hexagonal LiBaBi (space group P6$_{3}$/mmc) | TPSSh | calculated max. energy gap near E$_{F}$: 0.924 eV | calculated electronic gap between occupied and empty levels: 0.924 eV
rhombohedral Zn$_{3}$In$_{2}$Se$_{6}$ (space group R3), point defect Pb$_{\mathrm{In}}$ (site 2 of 2), substituted fraction x = 1/6 | DFT (PBEsol) | calculated max. energy gap near E$_{F}$: 0.488 eV | calculated electronic gap between occupied and empty levels: 0.000 eV
MgB4 (space group Pnma), Lu substituting for Mg, 1 in 8 | HSE06 hybrid DFT | calculated max. energy gap near E$_{F}$: 0.273 eV | calculated electronic gap between occupied and empty levels: 0.000 eV
orthorhombic Cd$_{2}$ZnSe$_{3}$ (space group Imm2), point defect Au$_{\mathrm{Cd}}$, substituted fraction x = 1/10 | r2SCAN meta-GGA | calculated max. energy gap near E$_{F}$: 0.880 eV | calculated electronic gap between occupied and empty levels: 0.000 eV; vs experiment: undoped Cd2ZnSe3 (alloy, P63mc): band gap = 1.99 eV (295 K, photoluminescence)
La2BiO5 (space group C2) | HSEsol | calculated max. energy gap near E$_{F}$: 2.143 eV | calculated electronic gap between occupied and empty levels: 2.143 eV
orthorhombic CdZn$_{3}$S$_{3}$Se (space group Pmm2) | DFT (PBEsol) | calculated max. energy gap near E$_{F}$: 1.399 eV | calculated electronic gap between occupied and empty levels: 1.399 eV
tetragonal Ga$_{2}$AlAs$_{3}$ (space group I-4m2) | PBE0@PBE | calculated max. energy gap near E$_{F}$: 2.278 eV | calculated electronic gap between occupied and empty levels: 2.278 eV
orthorhombic Sr$_{2}$SnS$_{3}$Se (space group Ama2), neutral point defect H$_{\mathrm{i}}$, 28 atoms/cell | LC-ωPBE (remark: doubtful: a hybrid seldom loses a moment, so this one has probably kept a false state from its start) | calculated max. energy gap near E$_{F}$: 3.538 eV | calculated electronic gap between occupied and empty levels: 0.000 eV | total spin moment per cell: 0.000 μB | largest local magnetic moment (spin contribution): 0.000 μB
BeCdSSe (space group P3m1) | HSE06 hybrid DFT | calculated max. energy gap near E$_{F}$: 2.044 eV | calculated electronic gap between occupied and empty levels: 2.044 eV
YGaAl2N4 (space group Pm), Zn substituting for Ga, 1 in 4 | DFT-LDA | calculated max. energy gap near E$_{F}$: 1.972 eV | calculated electronic gap between occupied and empty levels: 0.000 eV
tetragonal CsLiCdTe$_{2}$ (space group I-4m2), point defect Rb$_{\mathrm{Cs}}$, substituted fraction x = 1/9 | r2SCAN meta-GGA | calculated max. energy gap near E$_{F}$: 2.048 eV | calculated electronic gap between occupied and empty levels: 2.048 eV
thortveitite-type Sc$_{2}$Si$_{2}$O$_{7}$ | optB88-vdW | calculated max. energy gap near E$_{F}$: 4.365 eV | calculated electronic gap between occupied and empty levels: 4.365 eV
monoclinic HZn$_{2}$BO$_{4}$ (space group P2$_{1}$) | DFT-LDA | calculated max. energy gap near E$_{F}$: 2.999 eV | calculated electronic gap between occupied and empty levels: 2.999 eV; vs experiment: band gap = 5.33 eV (powder, 295 K, diffuse reflectance)
orthorhombic ordered WS$_{0.5}$Se$_{1.5}$ (space group Pmm2), point defect Sb$_{\mathrm{Se}}$ (site 1 of 3), substituted fraction x = 1/12 | r²SCAN+D3(BJ) | calculated max. energy gap near E$_{F}$: 0.757 eV | calculated electronic gap between occupied and empty levels: 0.000 eV
trigonal Mg$_{2}$Zn$_{6}$S$_{5}$Se$_{3}$ (space group P3m1), point defect Hg$_{\mathrm{Zn}}$ (site 3 of 6), substituted fraction x = 1/18 | HSE06 hybrid DFT | calculated max. energy gap near E$_{F}$: 2.565 eV | calculated electronic gap between occupied and empty levels: 2.565 eV
tetragonal Zr$_{3}$SiO$_{8}$ (space group I-42m) | HSE06 hybrid DFT | calculated max. energy gap near E$_{F}$: 5.677 eV | calculated electronic gap between occupied and empty levels: 5.677 eV
trigonal Rb$_{2}$LiRhH$_{6}$ (space group P-3m1) | HSE06 hybrid DFT | calculated max. energy gap near E$_{F}$: 4.702 eV | calculated electronic gap between occupied and empty levels: 4.702 eV
monoclinic MgMn$_{2}$Cl$_{6}$ (space group C2/m) | optB88-vdW (remark: not the ground state) | calculated max. energy gap near E$_{F}$: 1.676 eV | calculated electronic gap between occupied and empty levels: 1.676 eV
Cd3Zn4S4Se3 (space group R3m), neutral Cd vacancy (site 3 of 3), 42-atom cell | DFT (PBEsol) (remark: doubtful: the moment doesn't fit the electron count, so bands are partly filled on this k-mesh) | calculated max. energy gap near E$_{F}$: 0.847 eV | calculated electronic gap between occupied and empty levels: 0.000 eV
orthorhombic YScO$_{3}$ (space group Imma), point defect Ba$_{\mathrm{Y}}$, x_Ba = 25% | HSE06 hybrid DFT | calculated max. energy gap near E$_{F}$: 3.961 eV | calculated electronic gap between occupied and empty levels: 1.263 eV | total spin moment per cell: 1 μB | largest local magnetic moment (spin contribution): 0.780 μB; vs experiment: YScO3 (amorphous): band gap = 6.0 eV (film)
gurimite (Ba$_{3}$V$_{2}$O$_{8}$), point defect Hf$_{\mathrm{V}}$, substituted fraction x = 1/4 | SCAN+rVV10 | calculated max. energy gap near E$_{F}$: 3.340 eV | calculated electronic gap between occupied and empty levels: 0.628 eV; vs experiment: undoped Ba3V2O8 (R-3m): band gap = 3.8 eV (powder, diffuse reflectance)
rhombohedral Bi$_{2}$Se$_{3}$ (space group R-3m) | r2SCAN meta-GGA | calculated max. energy gap near E$_{F}$: 0.660 eV | calculated electronic gap between occupied and empty levels: 0.660 eV; vs experiment: band gap = 0.27 eV (tetradymite, 298 K)
CdZnSSe (space group R3m), neutral Zn vacancy (site 2 of 4), 48-atom cell | DFT-LDA (remark: doubtful: the moment doesn't fit the electron count, so bands are partly filled on this k-mesh) | calculated max. energy gap near E$_{F}$: 0.429 eV | calculated electronic gap between occupied and empty levels: 0.000 eV; vs experiment: Cd0.5Zn0.5S0.5Se0.5 (wurtzite, P63mc): band gap = 2.45 eV (film, 300 K, optical transmission)
Sb2S2Te (space group R3m), Bi substituting for Sb (next to 3 S and 3 Te), 1 in 14 | MN12-SX (remark: doubtful: the cells may differ in a second way, such as a distortion that only some of them made, so their differences needn't come from the stated change) | calculated max. energy gap near E$_{F}$: 1.242 eV | calculated electronic gap between occupied and empty levels: 1.242 eV
ThPdPb (space group F-43m) | B3LYP+SOC | calculated max. energy gap near E$_{F}$: 0.671 eV | calculated electronic gap between occupied and empty levels: 0.671 eV
tetragonal La$_{2}$MoO$_{6}$ (space group I4$_{1}$/acd), point defect Fe$_{\mathrm{Mo}}$, substituted fraction x = 1/4 | HSE06 hybrid DFT | calculated max. energy gap near E$_{F}$: 1.821 eV | calculated electronic gap between occupied and empty levels: 1.821 eV | total spin moment per cell: 2 μB | largest local magnetic moment (spin contribution): 1.638 μB; vs experiment: La2MoO6 (I41/acd): optical gap = 3.65 eV (at an unstated temperature, by reflection spectroscopy, on a powder)
rhombohedral MgBiO$_{3}$ (space group R3), point defect Ca$_{\mathrm{Mg}}$ (site 1 of 2), substituted fraction x = 1/8 | HSE06 hybrid DFT | calculated max. energy gap near E$_{F}$: 2.102 eV | calculated electronic gap between occupied and empty levels: 2.102 eV
monoclinic Pb$_{3}$CdSnS$_{5}$ (space group Cm), neutral point defect H$_{\mathrm{i}}$, 30 atoms/cell | AK13 | calculated max. energy gap near E$_{F}$: 1.466 eV | calculated electronic gap between occupied and empty levels: 0.000 eV
orthorhombic MgCd$_{3}$SeTe$_{3}$ (space group Amm2) | SOGGA11 | calculated max. energy gap near E$_{F}$: 1.905 eV | calculated electronic gap between occupied and empty levels: 1.905 eV
SiP$_{2}$, point defect Se$_{\mathrm{P}}$ (site 2 of 4) in a sheet, substituted fraction x = 1/32 | r²SCAN+D3(BJ) | calculated max. energy gap near E$_{F}$: 1.562 eV | calculated electronic gap between occupied and empty levels: 0.000 eV
AuOCl (space group R-3), neutral Cl-on-Au antisite, 36-atom cell | RS-DDH | calculated max. energy gap near E$_{F}$: 2.598 eV | calculated electronic gap between occupied and empty levels: 2.598 eV
kesterite-type Cu$_{2}$ZnSnS$_{4}$, point defect Ru$_{\mathrm{Zn}}$, substituted fraction x = 1/5 | HSE06 hybrid DFT | calculated max. energy gap near E$_{F}$: 0.923 eV | calculated electronic gap between occupied and empty levels: 0.923 eV | total spin moment per cell: 2 μB | largest local magnetic moment (spin contribution): 1.292 μB